Calculated properties

crystal & space group & system & functional & remark & result & experiment \\
\hline
Al1 Ga1 O4 Zn1 & Imma, No. 74 & - & r2SCAN & - & orientationally averaged electronic relative permittivity ε$_r$,∞ 3.526; directionally averaged long-wavelength refractive index 1.878 & - \\
Rb4 Se1 Te1 & R$\bar{3}$m, No. 166 & -3.6% biaxial (11$\bar{2}$0) strain at constant perpendicular cell length & vdW-DF3-opt1 & - & calculated band gap 1.79 eV & - \\
La1 N1 S2 Sc2 & P$\bar{3}$m1, No. 164 & - & mBEEF & - & mean atomic volume 17.6 Å³/atom & - \\
Be1 Hg1 Te3 Zn1 & Imm2, No. 44 & - & PBEsol+D3 & - & mean atomic volume 27.1 Å³/atom & - \\
Bi2O2Se & I4/mmm & -3% biaxial strain in the (110) plane & r2SCAN & - & total energy per atom referenced to zero strain 20.58 meV/atom; average in-plane stress (σ$_{xx}$ + σ$_{yy}$)/2 (tensile > 0) -6.042 GPa & - \\
Ir1 Ti1 & Cmmm, No. 65 & - & HSE06 & - & min. optical phonon freq. at Γ (imag. as negative) 107.5 1/cm & - \\
La4 O8 Pd3 & I4/mmm, No. 139 & - & HSE06 & - & formation enthalpy -2.38 eV/atom & - \\
Ba2 Cl6 Sr1 & P$\bar{6}$2m, No. 189 & [1$\bar{1}$00]–[0001] shear strain: +4.5% & LDA & - & total energy per atom referenced to zero strain 3.902 meV/atom; shear stress σ$_s$ 1.079 GPa & - \\
RbTaOI2Br2 & C2 & - & MVS & doubtful & harmonic average of the effective mass of holes over crystal directions 0.794 mₑ & - \\
In3GaAlP5 & Cm & at 6 GPa & rev-vdW-DF2 & - & calculated band gap 1.33 eV & - \\
As2 In3 N1 & P3m1, No. 156 & +1.5% uniaxial strain parallel to [0001] & PBEsol & - & unit-cell parameter a 4.009 Å; length of lattice vector c 10.23 Å; calculated density 5.929 g/cc; nearest-neighbor distance averaged over all atoms 2.402 Å; shortest As nearest-neighbour distance 2.565 Å; first-shell As bond distance (max.) 2.670 Å & - \\
Ag1 Cl3 Na2 & Immm, No. 71 & (001)-plane biaxial strain: -1% & r2SCAN & - & total energy per atom referenced to zero strain 0.733 meV/atom; average in-plane stress (σ$_{xx}$ + σ$_{yy}$)/2 (tensile > 0) -0.544 GPa & - \\
zircon-type YVO$_4$ & - & - & PBEsol & - & mean atomic volume 13.2 Å³/atom & volume 13.28 Å³/atom (diffraction) \\
Mg1 O3 Si1 & R32, No. 155 & at a pressure of 8 GPa & evGW0@r2SCAN & - & calculated band gap 9.15 eV & Mg1 O3 Si1 (enstatite, Pbca) at ambient pressure: band gap 8.8 eV (300 K, normal-incidence specular reflectance) \\
Cd1 Cu1 Y2 & P4/mmm, No. 123 & - & PBEsol & - & DOS within ~0.2 eV of E$_F$ 0.907 states/eV per atom; Fermi-surface average of v$_F$ 2.736 10⁵ m/s; G$_{Hill}$ 31.47 GPa; VRH Young's modulus 82.05 GPa; single-crystal elastic constant C11 115.5 GPa; single-crystal elastic constant C12 36.18 GPa & - \\
Mo3 Ta1 & Immm, No. 71 & [010]–[001] shear strain: +1.5% & r2SCAN & - & DOS within ~0.2 eV of E$_F$ 0.440 states/eV per atom; Fermi-surface average of v$_F$ 7.584 10⁵ m/s; total energy per atom referenced to zero strain 1.704 meV/atom; shear stress σ$_s$ 2.282 GPa & - \\
Pt1 Si1 Ti1 & P6$_3$mc, No. 186 & - & r2SCAN-L & - & formation enthalpy -0.85 eV/atom & - \\
Ca1 Mn1 Sn1 & P4/nmm, No. 129 & - & LDA & not the ground state & magnetic moment per atom 1.33 μB/atom & - \\
Ba1 I1 Na1 O6 Sr1 & R3, No. 146 & - & PBEsol & - & mean atomic volume 17.7 Å³/atom & - \\
C1 Ge2 Hf3 Pt3 & I$\bar{4}$m2, No. 119 & - & r2SCAN+rVV10 & - & mean atomic volume 18.1 Å³/atom & - \\
CoNiB2 & Amm2 & at 12 GPa & r2SCAN+rVV10 & - & DOS within ~0.2 eV of E$_F$ 0.457 states/eV per atom; Fermi-surface average of v$_F$ 3.679 10⁵ m/s; direction-averaged Drude plasma frequency 5.183 eV; orientationally averaged ρλ figure of merit 7.792 10⁻¹⁶ Ω m² & - \\
Mo3 S5 Sn1 Te3 & P3m1, No. 156 & - & rVV10 & - & G$_{Hill}$ 21.13 GPa; VRH Young's modulus 53.94 GPa; single-crystal elastic constant C11 127.9 GPa; single-crystal elastic constant C12 44.82 GPa; single-crystal elastic constant C13 10.43 GPa; single-crystal elastic constant C33 41.98 GPa & - \\
Zr5AlC2 & P-6m2 & - & r2SCAN & - & DOS within ~0.2 eV of E$_F$ 0.391 states/eV per atom & - \\
P4 Si3 & Fd$\bar{3}$m, No. 227 & - & WC & - & formation enthalpy -0.05 eV/atom & - \\
Mn1 V8 W3 & P$\bar{4}$m2, No. 115 & - & SCAN & - & magnetic moment per atom 0.19 μB/atom & - \\
K2NiF4-type Ba$_2$SnO$_4$ & - & +1.5% uniaxial strain parallel to [100] & evGW0@r2SCAN & - & calculated band gap 4.74 eV & - \\
As1 In3 Sb2 & P$\bar{4}$m2, No. 115 & - & OFR2 & - & formation enthalpy -0.21 eV/atom & - \\
Bi1 Ir2 Sb1 Ti2 & P$\bar{4}$m2, No. 115 & - & LDA & - & elastic-constant Debye temperature T$_D$ 279.7 K & - \\
Ag1 Cu1 In2 Te4 & I$\bar{4}$2m, No. 121 & (001)-plane biaxial strain: -1% & HSE06 & - & calculated band gap 0.74 eV & - \\
Cl6 Cs2 Rb1 Rh1 & Fm$\bar{3}$m, No. 225 & [110]–[001] shear strain: +1.5% & r2SCAN & - & nearest-neighbor distance averaged over all atoms 2.715 Å; shortest Rb nearest-neighbour distance 3.068 Å; first-shell Rb bond distance (max.) 3.068 Å & - \\
Ti8Pd & I4/mmm & - & PET-MAD-S 1.6 (machine-learned potential) & without LO-TO splitting & top zone-centre optical mode 254 1/cm & - \\
Cu1 Ga1 Ir1 Pd1 & F$\bar{4}$3m, No. 216 & - & HSEsol+SOC & - & DOS within ~0.2 eV of E$_F$ 0.250 states/eV per atom; Fermi-surface average of v$_F$ 7.338 10⁵ m/s & - \\